Simulation summary

Task: estimate the M11-L result for cadmium silicon diphosphide (#122).
Answer: calculated E_g^dir 1.825 eV
As measured, CdSiP2 (I-42d) has a smallest direct gap of 2.75 eV (chalcopyrite, 300 K, electroreflectance).

Q: What does N12 give for MgZn₅SSe₅ (#8)?
A: The calculated E_g^dir is 1.351 eV.

Task: estimate the PBEsol result for Hf₄Au₄InGa₃ (#215) (at 2 gigapascals).
Answer: calculated E_g^dir 0.524 eV

Task: estimate the LDA result for LiYS2 (P-3m1).
Answer: calculated E_g^dir 2.349 eV

Q: What does HSE06 give for tetragonal LaVO4 (I41/amd) (+1% uniaxial strain along [001])?
A: The calculated E_g^dir is 4.564 eV.

Task: estimate the HSE12 result for Hg₃ZnTe₄ (#38).
Answer: calculated E_g^dir 0.625 eV

Task: estimate the HSEsol+SOC result for Ge₃Si₂ (#166).
Answer: calculated E_g^dir 1.330 eV

Task: estimate the N12-SX result for Sn₂TiS₃Se₃ (#156).
Answer: calculated E_g^dir 1.091 eV

Task: estimate the PBEsol result for Ca2SeF2 (I4/mmm).
Answer: calculated E_g^dir 2.975 eV

Task: estimate the HSE06 result for KMg₄Sb₃ (#123) (at 2 gigapascals).
Answer: calculated E_g^dir 1.357 eV

Q: What does HSE06 give for SrCaO2 (P4/mmm)?
A: The calculated E_g^dir is 4.893 eV.

Task: estimate the HSE06@PBE result for Ca3NSb (Pm-3m) (at 3 GPa).
Answer: calculated E_g^dir 1.251 eV

Q: What does HSE06 give for Na3LiTe2 (P-4m2)?
A: The calculated E_g^dir is 3.067 eV.

Task: estimate the optB88-vdW result for 2H-tungsten(IV) sulfide (#194) (uniaxial [1-100] strain of +1%).
Answer: calculated E_g^dir 1.740 eV
Experiment gives WS2 (P63/mmc) a smallest direct gap of 1.97 eV (roughly, as the A exciton's energy, at an unstated temperature, by spectroscopic ellipsometry, on exfoliated multilayer flakes).

Q: What does HSE06 give for RbMgInCl₆ (#149) (cell parameters taken from RbMgBiCl₆)?
A: The calculated E_g^dir is 5.139 eV.

Task: estimate the HSE06 result for LiVO2 (P63/mmc) (on the lattice of LiNbO2).
Answer: calculated E_g^dir 1.249 eV